Simulation summary

| Compound | Symmetry | Method | Result | measured |
|---|---|---|---|---|
| B2 AlRu | Pm3̄m | PBEsol | elastic constant C44 136.9 GPa; Drude plasma energy (mean over directions) 7.869 eV; resistivity times mean free path, ρλ (mean over directions) 5.561 10⁻¹⁶ Ω m²; Poisson's ratio (Hill average) 0.277; longitudinal speed of sound in a polycrystal 6.813 km/s; transverse speed of sound in a polycrystal 3.783 km/s | Poisson's ratio 0.28 (polycrystal, experimental column of Table 8) |
| β-cristobalite SiO₂ | I4̄2d | PET-OMAD-S (machine-learned potential) | elastic constant C44 23.62 GPa; Poisson's ratio (Hill average) 0.040; longitudinal speed of sound in a polycrystal 5.300 km/s; transverse speed of sound in a polycrystal 3.670 km/s; elastic Debye temperature 479.2 K | SiO2 (P3121): transverse speed of sound 4.09 km/s (295 K, Voigt-Reuss-Hill average of measured elastic constants); SiO2 (amorphous): Poisson's ratio 0.17; SiO2 (hexagonal, P3121): Debye temperature 602 K (from elastic constants, from elastic data); SiO2 (phase not stated): longitudinal speed of sound 5.9 km/s (ceramic, density 2.63 g/cm3, plate impact tests) |
| face-centered cubic Tc | - | r²SCAN | elastic constant C44 180.7 GPa; Drude plasma energy (mean over directions) 10.57 eV; resistivity times mean free path, ρλ (mean over directions) 3.547 10⁻¹⁶ Ω m²; Poisson's ratio (Hill average) 0.304; longitudinal speed of sound in a polycrystal 6.692 km/s; transverse speed of sound in a polycrystal 3.554 km/s | Tc (hcp, P63/mmc): Poisson's ratio 0.31, longitudinal speed of sound 6220 m/s (polycrystal, 298 K), transverse speed of sound 3270 m/s (polycrystal, 298 K) |
| AgMgPdSn | F-43m | LDA | elastic constant C44 58.26 GPa; Poisson's ratio (Hill average) 0.389 | - |